DFT results

Calculations on Pb7PdZr8O24 (space group Cm) with B3LYP (remark: the magnetic order is undecided) yield a largest atomic moment of 1.18 μB, a magnetisation of 0.04 T and a lead of parallel spins over the best other order of 0.0 meV per magnetic atom.
Calculations on CaScBi (space group I4/mmm) with GGA-PBEsol yield a largest atomic moment of 0.42 μB, a magnetisation of 0.09 T, a size of the spin polarisation at Fermi level of 46 % and a lead of parallel spins over the best other order of 4 meV per magnetic atom.
With r²SCAN, we obtain for Magnéli phase V5O9 a largest atomic moment of 1.29 μB, a magnetisation of 0.58 T, a size of the spin polarisation at Fermi level of 100 % and a lead of parallel spins over the best other order of 18 meV per magnetic atom.
Measurements on LaCu3Cr4O12 (Im-3) find an ordered moment of 1.6 μB (for Cr, 5 K, neutron powder diffraction). Calculations on LaCu3Cr4O12 (space group Im-3) with r2SCAN+U yield a largest atomic moment of 2.24 μB, a magnetisation of 0.00 T and a lead of parallel spins over the best other order of -111 meV per magnetic atom.
Calculations on RuVTe3 (space group P21/m) with r2SCAN+rVV10 (remark: the magnetic order is undecided) yield a largest atomic moment of 0.30 μB, a magnetisation of 0.00 T, a size of the spin polarisation at Fermi level of 0.00 % and a lead of parallel spins over the best other order of -1 meV per magnetic atom.
Calculations on Mn2Co3Al (space group P-3m1) with r²SCAN yield a largest atomic moment of 2.99 μB, a magnetisation of 1.38 T, a size of the spin polarisation at Fermi level of 76 % and a lead of parallel spins over the best other order of 6 meV per magnetic atom.
With r²SCAN, we obtain for CoIr7 (space group Fm-3m) (remark: the magnetic order is undecided) a largest atomic moment of 2.28 μB, a magnetisation of 0.35 T, a size of the spin polarisation at Fermi level of 11 % and a lead of parallel spins over the best other order of 3 meV per magnetic atom.
Calculations on Ni5ZrO4(BO3)2 (space group Pmc21) with r²SCAN (remark: the magnetic order is undecided) yield a largest atomic moment of 1.62 μB, a magnetisation of 0.13 T and a lead of parallel spins over the best other order of -28 meV per magnetic atom.
Calculations on Sr2FeO3F (space group P4/nmm) with r2SCAN+U yield a largest atomic moment of 3.78 μB, a magnetisation of 0.00 T and a lead of parallel spins over the best other order of -214 meV per magnetic atom.
Calculations on Sr7Cu16FeO24 (space group C2) with r2SCAN+U yield a largest atomic moment of 3.49 μB, a magnetisation of 0.07 T and a lead of parallel spins over the best other order of -144.5 meV per magnetic atom.
Calculations on Sr16Cu7FeO28 (space group P1) with HSE (remark: the magnetic order is undecided) yield a largest atomic moment of 3.02 μB and a magnetisation of 0.05 T.
Calculations on CaCoC2 (space group Amm2) with r²SCAN yield a largest atomic moment of 1.07 μB, a magnetisation of 0.00 T, a size of the spin polarisation at Fermi level of 0.00 % and a lead of parallel spins over the best other order of -15 meV per magnetic atom.
Calculations on Y2S (space group R-3m) with r²SCAN yield a largest atomic moment of 0.10 μB, a magnetisation of 0.00 T, a size of the spin polarisation at Fermi level of 0.00 % and a lead of parallel spins over the best other order of -11 meV per magnetic atom.
Calculations on La3PtSn3 (space group C2/m) with r²SCAN (remark: the magnetic order is undecided) yield a largest atomic moment of 0.18 μB, a magnetisation of 0.05 T and a size of the spin polarisation at Fermi level of 45 %.
As measured, V2O3 (C2/c) has an ordered moment of 1.2 μB (monoclinic, for V, low-temperature insulating phase). With r2SCAN+U, we obtain for monoclinic V2O3 (remark: the magnetic order is undecided) a largest atomic moment of 1.46 μB and a magnetisation of 0.00 T.
With r²SCAN, we obtain for CrRuP (space group Pnma) a largest atomic moment of 3.01 μB, a magnetisation of 0.00 T and a lead of parallel spins over the best other order of -265 meV per magnetic atom.